Simulation summary

Compound & Space group & System & observed & Method & Remark & Calculated smallest direct gap [eV] \\
\hline
ordered In$_{0.75}$Ga$_{0.25}$Se & Pm & -2.4% uniaxial strain along [100] & - & HSE06@PBE & - & 1.113 \\
GaInO$_{6}$Zn$_{3}$ & R3m & +3.6% biaxial strain in the (0001) plane, other dimensions held & - & DFT (LDA) & - & 1.075 \\
ordered Hf$_{0.5}$Zr$_{0.5}$Se$_{2}$ & - & free-standing 2D crystal, +2.4% uniaxial strain in its plane, at right angles to a shortest lattice vector & - & HSEsol & - & 1.076 \\
Zn4SSe2Te & P3m1 & +0.8% biaxial strain in the (0001) plane & - & DFT-PBE & - & 0.315 \\
ordered Ge$_{0.75}$Si$_{0.25}$ & C2/m & +1% uniaxial strain along [001] & - & DFT (LDA) & - & 0.196 \\
SnWO5 & I4mm & on the lattice of TiWO5 & - & LAK & - & 2.999 \\
CSi9 & I-4 & - & - & HSE06@PBE & - & 1.715 \\
SeSn & - & free-standing 2D crystal, -2% biaxial strain in its plane & - & DFT-PBE & doubtful: the k-points may have missed a band edge, or a crossing of bands & 0.699 \\
ScGa2AlO6 & Cm & at 2.5 GPa & - & DFT (LDA) & - & 2.832 \\
Ba$_{2}$O$_{9}$SrTi$_{3}$ & Pmm2 & +2% uniaxial strain along [010] & - & DFT-r2SCAN & - & 2.631 \\
Au$_{3}$RbSe$_{2}$ & P$\bar{3}$m1 & +0.75% uniaxial strain along [0001] & - & GW (G0W0@PBE) & - & 2.632 \\
In2Ga3Al3N8 & Cm & - & - & HSE06@PBE & - & 2.412 \\
O$_{3}$SrTi & Amm2 & - & O3SrTi (Pm-3m): smallest direct gap 3.85 eV (spectroscopic ellipsometry at room temperature) & DFT-PBE & - & 2.480 \\
Sr3HfTi2O9 & P4/mmm & +1% biaxial strain in the (001) plane & - & DFT-PBE & - & 2.120 \\
Ga$_4$Te$_2$SeS & P3m1, #156 & - & - & DFT (LDA) & - & 0.239 \\
ordered Ca$_{0.5}$Sr$_{0.5}$O$_{2}$ & I422 & on the lattice of BaSrO4 & - & GW (G0W0@PBE) & - & 4.874 \\
ZrO2 & Pca21 & -2% biaxial strain in the (001) plane & unstrained ZrO2 (monoclinic, P21/c): smallest direct gap 5.3 eV (electron energy loss spectroscopy) & HSE06@PBE & - & 5.922 \\
LuSeF & R-3m & on the lattice of LuSF & - & HSE06@PBE & - & 3.722 \\
GeSiC2 & P63mc & - & - & PBEsol0 & - & 5.382 \\
trigonal Ge$_{2}$Sb$_{2}$Te$_{5}$ & - & -1.6% biaxial strain in the (0001) plane & unstrained Ge2Sb2Te5 (hexagonal, P-3m1): optical gap 0.5 eV & LDA+SOC & doubtful: the gap is so narrow that the bands may be crossed or inverted & 0.073 \\
BiSbTe$_{3}$ & P3m1 & - & - & HSE06@PBE & - & 0.524 \\
alpha-GeTe & R3m & +1.5% biaxial strain in the (0001) plane & - & GW (G0W0@LDA) & - & 0.626 \\
Ba8P4OH2 & I4/mmm & on the lattice of Ba8As4OH2 & - & DFT-HSE06 & - & 1.305 \\
Au$_{2}$NbS$_{6}$Ta & Pmc2$_{1}$ & - & - & DFT-PBE & - & 0.192 \\